Formula	Symmetry	Case	Functional	Remark	Result	measured
Mo3Cr5	P4/mmm	-	DFT (PBEsol)	without LO-TO splitting	highest phonon wavenumber at q = 0 (without LO–TO splitting) 308 cm⁻¹	-
AlN	F-43m	-1% uniaxial strain along [110]	DFT (r2SCAN)	-	static dielectric constant κ 8.0	AlN (F-43m): static permittivity = 8.07 (film, from the ellipsometric dielectric function)
hcp iron	No. 194	biaxially strained by +1.5% in the (11-20) plane	PET-OMat-S (machine-learned potential)	-	min. optical phonon freq. at Γ (imag. as negative) 215.1 cm⁻¹	-
pyrite-type cadmium peroxide	-	-	r2SCAN50	-	calculated band gap E_g 6.67 eV	-